## AuSn8Sb [C222]
PBEsol results
average volume per atom: 26.5 Å³/atom

## ordered GaP0.5As0.5 [F-43m]
LDA results
average volume per atom: 21.2 Å³/atom

## ordered Ge0.125Sn0.875 [P-43m], uniaxial strain ε = +1.6% along [110]
GFN1-xTB (tight binding) results
average volume per atom: 32.8 Å³/atom

## NiHfF6 [Fm-3m]
PBE+U results
average volume per atom: 16.5 Å³/atom

## I [Fmmm]
PBE+D3 results
average volume per atom: 42.1 Å³/atom
experiment: I (Cmce): volume 41.15 Å³/atom (100 K, diffraction)

## ZnTe [P63mc]
SevenNet-l3i5 (machine-learned potential) results
average volume per atom: 29.6 Å³/atom
experiment: ZnTe (F-43m): volume 28.22 Å³/atom (diffraction)

## TiNbRu2 [P4/mmm]
PBEsol results
average volume per atom: 14.8 Å³/atom

## CsCl-type TiAu
r²SCAN results
average volume per atom: 17.3 Å³/atom
experiment: volume 17.23 Å³/atom (diffraction)

## willemite-II Si3N4 [I-43d]
WC results
average volume per atom: 9.7 Å³/atom
experiment: Si3N4 (P63/m): volume 10.42 Å³/atom (diffraction)

## Na2CdSn [P63/mmc]
PBE results
average volume per atom: 28.2 Å³/atom
experiment: volume 27.25 Å³/atom (diffraction)

## Sc6NiTe2 [P-62m], uniaxial strain ε = -0.8% along [11-20]
PET-OMat-S (machine-learned potential) results
average volume per atom: 21.7 Å³/atom

## NaCl-type NaBr
PBEsol results
average volume per atom: 26.0 Å³/atom
experiment: volume 26.65 Å³/atom (305 K, diffraction)

## In3GaAl3Sb7 [R3m]
MACE-MPA-0 (machine-learned potential) results
average volume per atom: 32.5 Å³/atom

## TaTi4C5 [R-3m], -1.5% uniaxial strain along [0001]
r²SCAN results
average volume per atom: 10.3 Å³/atom

## AlIn3N2As2 [Pm]
PBE+D3(BJ) results
average volume per atom: 19.2 Å³/atom

## GaAl2Sb3 [Imm2]
SevenNet-l3i5+D3(BJ) (machine-learned potential) results
average volume per atom: 28.8 Å³/atom

## ZnSnO3 [R32], at 5 GPa
PBE+D3(BJ) results
average volume per atom: 11.5 Å³/atom

## Si-III
PET-MAD-S 1.6 (machine-learned potential) results
average volume per atom: 18.4 Å³/atom
experiment: volume 18.26 Å³/atom (diffraction)

## ordered GaTe0.5Se0.5 [R3m]
LDA results
average volume per atom: 26.1 Å³/atom

## Hf4Cr5Mn3 [P63/mmc]
PBE results
average volume per atom: 14.6 Å³/atom

## L10 NiFe [P4/mmm], (001) in-plane biaxial strain of -0.5%
PBE results
average volume per atom: 11.2 Å³/atom
experiment: unstrained NiFe (P4/mmm): volume 11.49 Å³/atom (diffraction)

## InGa5P3As3 [Cm], (001) in-plane biaxial strain of -2.25%
PBEsol results
average volume per atom: 21.6 Å³/atom

## Ce3ZrO8 [C2/c]
PET-OMat-S (machine-learned potential) results
average volume per atom: 13.3 Å³/atom

## AgTaO3 [R-3c], uniaxial strain ε = +0.75% along [0001]
PET-MAD-S 1.6 (machine-learned potential) results
average volume per atom: 12.1 Å³/atom
experiment: unstrained AgTaO3 (R3c): volume 12.10 Å³/atom (diffraction)